crystal & space group & lab value & method & result \\
\hline
cubic cesium (Cs) & Fm$\bar{3}$m & - & RPBE & a-axis length 8.086 Å \\
rutile ZnF2 & P42/mnm & shear modulus = 39.33 GPa (rutile, 298 K, Hill average of single-crystal constants, ultrasonic pulse), Poisson's ratio = 0.341 (rutile, 298 K, Hill average of single-crystal constants, ultrasonic pulse), C11 = 125.5 GPa, C12 = 91.8 GPa, C13 = 83 GPa & r2SCAN+rVV10 & orientation-averaged shear modulus G 33.0 GPa; aggregate Young's modulus 90.6 GPa; aggregate Poisson's ratio 0.374; elastic stiffness constant C$_{11}$ 129 GPa; elastic stiffness constant C$_{12}$ 114 GPa; elastic stiffness constant C$_{13}$ 101 GPa \\
alpha-tellurium dioxide & - & optical gap = 3.75 eV (α) & PBE & calculated VBM–CBM gap 2.80 eV \\
cubic copper (Cu) & Fm$\bar{3}$m & Debye temperature = 310 K (fcc, approximate, temperature dependent) & HSE06+D3 & Debye temperature θ$_{D}$ 381 K \\